DFT results

* marcasite-type RuSb2, biaxially strained by -2.4% in the (001) plane: DFT-PBE cell volume per atom 21 Å3/atom; vs measured: unstrained RuSb2 (Pnnm): volume 21.05 Å³/atom (diffraction)